We ran DFT-r2SCAN on CrMnZn2 (Pm) and found that its cell volume per atom is 14.1 Å3/atom.
We ran DFT-r2SCAN on BaSr3Ag (Pm-3m) and found that its cell volume per atom is 51.2 Å3/atom.
When Cs3BS3 (P21/c) is calculated with r²SCAN+rVV10, the cell volume per atom is 32.4 Å3/atom. Experimentally, Cs3BS3 (P21/c) has a volume of 33.02 Å³/atom (diffraction).
We ran DFT-r2SCAN on Mg3Ni4In2 (P-3m1) and found that its cell volume per atom is 14.9 Å3/atom.
When K2LiCoH6 (P-3m1) is calculated with DFT-r2SCAN, the cell volume per atom is 12.7 Å3/atom.
When Ba6Au3F (Cmc2_1) is calculated with DFT-r2SCAN, the cell volume per atom is 39.7 Å3/atom.
We ran r²SCAN+rVV10 on C14H22O8P2S2 (P-1) and found that its cell volume per atom is 9.5 Å3/atom. Experiment gives it a volume of 10.15 Å³/atom (295 K, diffraction).
When ZrPdCuSi2 (I-4m2) is calculated with DFT-r2SCAN, the cell volume per atom is 15.0 Å3/atom.
We ran DFT-r2SCAN on Ca2Ni5Zn5 (Pmmm) and found that its cell volume per atom is 14.9 Å3/atom.
We ran DFT-r2SCAN on Rb5Au4 (P2_1/c) and found that its cell volume per atom is 38.7 Å3/atom.
We ran DFT-r2SCAN on PrCo2Al8 (Pbam) and found that its cell volume per atom is 16.1 Å3/atom.
We ran DFT-r2SCAN on Ti2Pt2Zn (P4/mbm) and found that its cell volume per atom is 16.2 Å3/atom.
We ran r²SCAN+rVV10 on Al3Te4 (R-3m) and found that its cell volume per atom is 26.9 Å3/atom.
When AgInZrS4 (Imma) is calculated with DFT-r2SCAN, the cell volume per atom is 22.7 Å3/atom.
We ran r²SCAN+rVV10 on TlAg2GaTe4 (I-4) and found that its cell volume per atom is 32.3 Å3/atom.
When Cs2TlYbF6 (Fm-3m) is calculated with DFT-r2SCAN, the cell volume per atom is 22.0 Å3/atom.